DD-RSH-CAM gives tin at the silicon position in monoclinic Cu$_{2}$SiS$_{3}$ (1 in 6) a calculated widest gap near the Fermi level of 2.332 eV and a calculated gap between filled and empty levels of 2.332 eV. Measurements on undoped Cu2SiS3 (Cc) find a band gap of 2.56 eV (powder). DD-PBE0 predicts that sulfur at the oxygen position (site 4 of 10) in orthorhombic BaTa$_{6}$O$_{16}$ (Amm2) (1 in 32) has a calculated widest gap near the Fermi level of 3.315 eV and a calculated gap between filled and empty levels of 3.315 eV. DFT-HSE06 predicts that vanadium at the gallium position in delafossite CuGaO$_{2}$ (R$\bar{3}$m) (25% V) has a calculated widest gap near the Fermi level of 2.327 eV, a calculated gap between filled and empty levels of 2.327 eV, a net spin moment of the cell of 2 μB and a largest spin moment on one atom of 1.865 μB. When undoped CuGaO2 (R-3m) is measured, the band gap is 2.55 eV (powder, optical absorption). SCAN gives Mo substituting for Ti in ilmenite NiTiO3 (R-3) (25% Mo) (remark: not the ground state; doubtful) a calculated widest gap near the Fermi level of 1.013 eV and a calculated gap between filled and empty levels of 0.404 eV.